| compound | symmetry | case | measured | method | remark | result |
|---|---|---|---|---|---|---|
| orthorhombic ZrSi2 | Cmcm | neutral vacancy on the Zr sublattice, 54-atom cell | - | DFT-LDA | - | density of states within about 0.4 eV of the Fermi level 0.224 states/eV per atom |
| RuCoZnGe | F-43m | (110) surface, 8.2 Å film | - | DFT (PBE) | - | work function 4.5 eV |
| vacancy-ordered double perovskite Cs2SnCl6 | Fm-3m | - | - | SevenNet-0 (machine-learned potential) | - | shear modulus (Hill average) 2.42 GPa; Young's modulus (Hill average) 6.54 GPa; elastic constant C11 9.92 GPa; elastic constant C12 5.94 GPa; elastic constant C44 2.76 GPa; Poisson's ratio (Hill average) 0.350 |
| rhombohedral Sr2N | R-3m | - | - | r2SCAN meta-GGA | - | density of states within about 0.2 eV of the Fermi level 0.293 states/eV per atom; mean Fermi velocity 5.061 10⁵ m/s |
| orthorhombic PdSeS | Pca2_1 | P dopant on a S site, 25% P | - | vdW-DF-C09 | - | calculated gap between filled and empty levels 0.000 eV |
| monoclinic BiSb3S2Te4 | Cm | Mg dopant on a Sb site (site 3 of 3), 1 in 9 | - | PBE+D3(BJ) | - | calculated widest gap near the Fermi level 0.394 eV; calculated gap between filled and empty levels 0.000 eV |
| hexagonal SiO2 | P6_322 | B dopant on a Si site, 1 in 12 | - | DFT (PBEsol) | - | net spin moment of the cell 1 μB; largest spin moment on one atom 0.159 μB |
| delafossite CuYO2(11-20) slab | R-3m | 3.5 Å film | - | DFT (PBE) | - | electron affinity 2.4 eV |
| rutile VO2 | P42/mnm | (100) surface, 11.3 Å film | VO2 (P21/c): work function 4.81 eV | r2SCAN meta-GGA | - | work function 6.0 eV |
| orthorhombic NaPdPb | Fmmm | - | - | DFT (PBEsol) | - | lattice constant a 5.666 Å; lattice constant b 9.029 Å; lattice constant c 10.27 Å; density 8.511 g/cm³; mean distance to the nearest neighbour 2.881 Å; mean distance from Pd to its 10 nearest neighbours 2.899 Å |
| monoclinic TaSnS4 | P2/m | free-standing 2D crystal, 2 layers | - | PBE+D3(BJ) | - | work function 5.6 eV |
| monoclinic Ga4Al4N5P3 | Pm | - | - | DFT (PBE) | - | lattice constant a 4.784 Å; lattice constant b 3.440 Å; lattice constant c 13.97 Å; β of the conventional cell 90.32 ° |
| tetragonal Cd5S2Se2Te(100) slab | I-4m2 | 8.6 Å film | - | HSEsol | - | calculated band gap 1.9 eV |
| YInSc4N6 | Cmmm | - | - | DFT-LDA | doubtful: the gap is so narrow that the bands may be inverted | hole mass (harmonic mean over directions) 0.363 m_e |
| blue gold (AuIn2) | - | - | - | LDA (VWN) | - | density of states within about 0.2 eV of the Fermi level 0.344 states/eV per atom; mean Fermi velocity 11.49 10⁵ m/s |
| Fe | - | slab cut parallel to the (001) plane, about 13 Å thick, with Ta for the outermost Fe | - | DFT (PBEsol) | - | density of states within about 0.2 eV of the Fermi level 1.058 states/eV per atom; spin polarisation near the Fermi level 18.31 %; largest spin moment on one atom 2.338 μB |
| orthorhombic Zr2TaNb5N5 | Pmm2 | Sn dopant on a Nb site (site 4 of 5), 1 in 10 | - | PET-MAD-S 1.6 (machine-learned potential) | - | substitution energy 3.4 eV |
| monoclinic FePS3 | C2/m | - | - | rev-vdW-DF2 | - | mean spacing of the layers 6.276 Å |
| rhombohedral PbHgSe2 | R3m | free-standing 2D crystal, 2 layers | - | rev-vdW-DF2 | doubtful | ionization energy 6.0 eV |
| orthorhombic ordered Hf0.5Ti0.5Si | Pmn2_1 | Zr dopant on a Hf site, 25% Zr | - | DFT (PBEsol) | - | density of states within about 0.4 eV of the Fermi level 0.349 states/eV per atom |
| trigonal NbMo2CN2(11-20) slab | P3m1 | 8.8 Å film | - | DFT (PBE) | - | density of states within about 0.2 eV of the Fermi level 0.414 states/eV per atom |
| AlB2P3 | P3m1 | Pb substituting for Al, 1 in 4 | - | PBE+D3 | doubtful: it includes the strain energy of another functional's geometry | substitution energy 2.8 eV |
| ferroelectric LiTaO3 | - | - | band gap 4.8 eV (powder, UV-vis diffuse reflectance) | HSE06 hybrid DFT | - | calculated widest gap near the Fermi level 5.269 eV; calculated gap between filled and empty levels 5.269 eV |
| PdNi5 | C2/m | - | - | EAM (force field) | - | volume 12 Å³/atom |
| trigonal SnGe2 | P3m1 | Si dopant on a Ge site (next to 4 Sn), 1 in 16 | - | PET-OMat-S (machine-learned potential) | - | substitution energy 0.2 eV |
| tetragonal BaCu2O2 | I4_1/amd | - | a = 5.722, c = 10.064 Å (diffraction) | r2SCAN meta-GGA | - | density 5.970 g/cm³; mean distance to the nearest neighbour 1.992 Å; lattice constant a 5.726 Å; mean distance from Ba to its 6 nearest neighbours 2.786 Å |
| rhombohedral SnCSi6 | R3m | Sb dopant on a Sn site, 1 in 4 | - | PET-OMAD-S (machine-learned potential) | - | substitution energy 0.3 eV |
| rhombohedral Mg2HfSiO6 | R3 | - | - | PBE0@PBE | - | calculated widest gap near the Fermi level 7.579 eV; calculated gap between filled and empty levels 7.579 eV |
| cubic Ti3AlN4 | P-43m | - | - | DFT (PBE) | doubtful: it includes the strain energy of another functional's geometry | formation energy -1.3 eV/atom |
| hexagonal TaS(11-20) slab | P-6m2 | 6.5 Å film | - | DFT (PBE) | - | work function 4.0 eV |
| cubic NiCu3 | Fm-3m | - | - | PW91 | - | density of states within about 0.4 eV of the Fermi level 0.494 states/eV per atom |
| rhombohedral Ti4NbAl2C3 | R3m | S dopant on a C site (site 1 of 3), 1 in 12 | - | DFT (PBEsol) | - | substitution energy 0.8 eV |